Simulation summary

r²SCAN predicts that F_O (site 2 of 4) in TiZr₂HfO₈ (P2) (1 out of 32) has a substitution energy E_sub of 0.36 eV.

GGA-PBE predicts that a (100) film of MgGeO3 (about 11 Å thick (on the ordered crystal's own axes)) has an ionisation energy of 6.47 eV.

r2SCAN+D3(BJ) gives an ultrathin sheet of Sb₂Ge₃O₉ (P6₃/m) (1-layer) an ionisation energy of 6.66 eV.

GGA-PBE gives neutral v_S (site 1 of 3) in ZrHfS₃Se (P3m1) (24-atom simulation cell) (remark: doubtful) a net spin magnetisation per cell of 0.000 μ_B.

GGA-PBEsol gives the (010) surface of TiPtCuAl3 (Amm2) (3.7 Å film) a calculated band gap of 0.00 eV.

RPBE gives a GaHf(112̄0) slab (P6̄m2) (9.4 Å thin film) an electronic density of states near the Fermi level (within about 0.2 eV) of 0.829 states/eV per atom.

r²SCAN gives neutral v_O (site 5 of 5) in Hg₃Pd₇Ba₂O₁₄ (C2/m) (26-atom simulation cell) an electronic density of states near the Fermi level (within about 0.4 eV) of 0.223 states/eV per atom.

Experiment gives HfB2 (P6/mmm) a formation enthalpy of -80 kcal/mol (298 K). r²SCAN gives hexagonal HfB₂ a ΔHf of -1.07 eV/atom.

GGA-PBE predicts that GaIn₃Se₂S₂ (Pm) has a lattice constant a of 5.089 Å, a lattice constant b of 4.005 Å and a unit-cell edge length c of 10.57 Å.

SevenNet-0 (machine-learned potential) predicts that Se substituting for P (3-fold site) in Al5BN4P2 (P3m1) (1 in 8) has a substitution energy E_sub of 0.45 eV.

GGA-PBEsol gives Sb_Se (next to 2 Ta and 1 Zr) in a sheet of TaZrHfSe₆ (1 out of 18) an electronic density of states near the Fermi level (within about 0.4 eV) of 0.310 states/eV per atom.

Experiment gives LaC2 (I4/mmm) a volume of 16.95 Å³/atom (diffraction). r²SCAN predicts that tetragonal LaC2 (I4/mmm) has an average volume per atom of 17.1 Å³ per atom.

GGA-PBEsol predicts that NiAs-type VP has an electronic density of states near the Fermi level (within about 0.2 eV) of 0.606 states/eV per atom and an average band velocity magnitude at EF of 2.579 10⁵ m/s.

GGA-PBE gives a (110) film of PdNi3 (about 8 Å thick ({111} on the underlying cubic axes), with Au for the outermost Pd) an electronic density of states near the Fermi level (within about 0.2 eV) of 1.614 states/eV per atom, a degree of spin polarisation around EF of -77.73 % and a maximum spin magnetic moment on a single atom of 0.734 μ_B.

LDA predicts that an ultrathin sheet of Bi₂Y₂Se₃Te₃ (Cm) (1-layer) (remark: doubtful) has an electron affinity (EA) of 3.75 eV.

PET-OMAD-S (machine-learned potential) gives neutral v_N (site 1 of 3) in Ti₄HfN₅ (R3̄m) (vs. pure elements, 40 atoms/cell) a formation energy E_f of 3.09 eV.

GGA-PBE predicts that a PtHfSi(110) slab (F4̄3m) (4.3 Å thin film) has an electron affinity (EA) of 3.89 eV.

PET-OMat-S+D3(BJ) (machine-learned potential) predicts that HgCd₂Mg₂Te₂Se₃ (P1) has an aggregate shear-wave velocity VS of 1.554 km/s and a ΘD (elastic) of 167.6 K.

PET-OMAD-S (machine-learned potential) gives In_Si (site 2 of 2) in Ge₅Si (R3) (1 out of 4) a substitution energy E_sub of 0.54 eV.

GGA-PBE gives CoAuCu2Sn4 (P3m1) a lattice constant a of 4.133 Å and a unit-cell edge length c of 10.62 Å.

r²SCAN predicts that a chalcopyrite InAgS₂(110) slab (8.4 Å thin film) has a surface energy of 0.44 J/m2.

WC gives an AlTi₃(0001) slab (P6₃/mmc) (4.6 Å thin film) (remark: doubtful: it includes the strain energy of another functional's geometry) a surface energy of 2.07 J/m2.

In experiments on TiAl3 (phase not stated), the band gap is 0 eV (metallic, no gap). GGA-PBEsol predicts that D022 TiAl3 (I4/mmm) has a calculated band gap of 0.00 eV.

As measured, Fe (phase not stated) has a mean surface energy of 2.08 J/m² (at melting point). PW91 gives a Fe(110) slab (Fm3̄m) (6.0 Å thin film) (remark: doubtful) a surface energy of 3.42 J/m2.

In the lab, the (110) surface of GaP (F-43m) shows a surface energy of 1.9 J/m² (zinc-blende, (110) face). PBE+D3(BJ) predicts that a zinc-blende GaP(110) slab (F4̄3m) (5.8 Å thin film) (remark: doubtful: it includes the strain energy of another functional's geometry) has a surface energy of 1.07 J/m2.

LDA gives neutral v_C (next to 6 Ta) in Ta₂ZrC₃ (P3̄m1) (24-atom simulation cell) an electronic density of states near the Fermi level (within about 0.4 eV) of 0.299 states/eV per atom.

LDA gives Nb₂Se₃ (P2₁/m) an electronic density of states near the Fermi level (within about 0.2 eV) of 0.498 states/eV per atom.

r²SCAN predicts that the (11-20) surface of Sn2PbSi (R3m) (4.5 Å film) has a surface energy of 0.59 J/m2.

GGA-PBEsol predicts that a PtAs(112̄0) slab (P6₃/mmc) (3.9 Å thin film) has a ⟨dNN⟩ of 2.481 Å, a geometric slab thickness excluding atomic radii of 2.460 Å and a shortest interatomic distance of 2.481 Å.

GGA-PBE predicts that the (11-20) surface of BaMg2P2 (P-3m1) (6.6 Å film) has a ⟨dNN⟩ of 2.694 Å, a geometric slab thickness excluding atomic radii of 4.566 Å and a shortest interatomic distance of 2.533 Å.

PET-MAD-S 1.6 (machine-learned potential) gives the (11-20) surface of CdZn4S3Te2 (R3m) (4.1 Å film) a surface energy of 0.27 J/m2.

SevenNet-l3i5 (machine-learned potential) gives a Lu(101̄0) slab (P6₃/mmc) (9.1 Å thin film) a surface energy of 0.73 J/m2.